- B₂Al₄P₅As [P3m1, no. 156]: DFT-PBEsol (remark: without LO-TO splitting) highest zone-center phonon 706 cm⁻¹
- hexagonal diamond Sn [P6₃/mmc, no. 194]: PET-OMAD-S (machine-learned potential) (remark: without LO-TO splitting) highest zone-center phonon 181 cm⁻¹; vs measured: Sn (β-Sn, I41/amd): highest zone-centre phonon = 132.5 cm⁻¹ (Γ5 mode, neutron scattering)
- Rb₂Pd₃Se₄ [Fmmm, no. 69], in the unit cell of Cs₂Pd₃Se₄: DFT-PBEsol (remark: without LO-TO splitting) highest zone-center phonon 250 cm⁻¹
- HfCo3Zn2 [P4/mmm], on the lattice of VCo3Zn2: DFT-r2SCAN (remark: without LO-TO splitting) highest zone-center phonon 293 cm⁻¹
- Ni₂CuIn [P4/mmm, no. 123]: DFT-HSE06 (remark: without LO-TO splitting) highest zone-center phonon 237 cm⁻¹
- L12 Pt3Sn [Pm-3m]: DFT-r2SCAN (remark: without LO-TO splitting) highest zone-center phonon 171 cm⁻¹
- chalcopyrite ZnSnP2 [I-42d], -3% uniaxial strain along [110]: DFT-r2SCAN (remark: without LO-TO splitting) highest zone-center phonon 363 cm⁻¹
- CdHgS₂ [P4̄m2, no. 115]: Stillinger-Weber (force field) (remark: without LO-TO splitting) highest zone-center phonon 376 cm⁻¹
- BiPO₄ [Cmcm, no. 63]: DFT-PBEsol (remark: without LO-TO splitting) highest zone-center phonon 1027 cm⁻¹; vs measured: BiPO4 (P21/c): highest zone-centre phonon = 1076 cm⁻¹ (FTIR of powder)
- NbIr₂Cu [I4/mmm, no. 139]: DFT-PBEsol (remark: without LO-TO splitting) highest zone-center phonon 215 cm⁻¹
- CoPt₂Ni [P2/m, no. 10], ε_biax = +2.4% in the (001) plane: EAM (force field) (remark: without LO-TO splitting) highest zone-center phonon 239 cm⁻¹
- SrWF₆ [P312, no. 149]: PET-MAD-S 1.6 (machine-learned potential) (remark: without LO-TO splitting) highest zone-center phonon 640 cm⁻¹
- Cd₃ZnS₂Te₂ [P3m1, no. 156], pressure: 6 GPa: DFT-r2SCAN (remark: without LO-TO splitting) highest zone-center phonon 341 cm⁻¹
- Cu₂HgBrCl₂I [P1, no. 1], ε_biax = +1.6% in the (001) plane: GFN1-xTB (tight binding) (remark: without LO-TO splitting) highest zone-center phonon 241 cm⁻¹
- Ga5AlP4As2 [P3m1], +2% uniaxial strain along [11-20]: DFT-PBEsol (remark: without LO-TO splitting) highest zone-center phonon 452 cm⁻¹
- Pb₂HgSnTe₄ [P4mm, no. 99]: DFT (LDA) (remark: without LO-TO splitting) highest zone-center phonon 112 cm⁻¹
- CdZn₄Se₃Te₂ [R3m, no. 160]: DFT-PBEsol (remark: without LO-TO splitting) highest zone-center phonon 229 cm⁻¹
- FePtNi [I4mm], +1.6% biaxial strain in the (110) plane: DFT-r2SCAN (remark: without LO-TO splitting) highest zone-center phonon 269 cm⁻¹
- In₄As₂PSb [I4̄, no. 82], ε_biax = +2% in the (001) plane: DFT-PBEsol (remark: without LO-TO splitting) highest zone-center phonon 286 cm⁻¹
- BaBi₂O₄ [C2/m, no. 12], ε_biax = -1.2% in the (100) plane: PET-OMAD-S+D3(BJ) (machine-learned potential) (remark: without LO-TO splitting) highest zone-center phonon 629 cm⁻¹
- InGaNAs [Pmn2₁, no. 31]: DFT-r2SCAN (remark: without LO-TO splitting) highest zone-center phonon 559 cm⁻¹
- InBiO₄ [Cmmm, no. 65]: DFT-r2SCAN (remark: without LO-TO splitting) highest zone-center phonon 677 cm⁻¹
- KB₃S₅ [P1, no. 1], -2.4% axial strain in the [010] direction: DFT-PBEsol (remark: without LO-TO splitting) highest zone-center phonon 969 cm⁻¹
- Al₃B₂As₅ [R3m, no. 160], ε_biax = -1.2% in the (101̄0) plane: DFT-r2SCAN (remark: without LO-TO splitting) highest zone-center phonon 679 cm⁻¹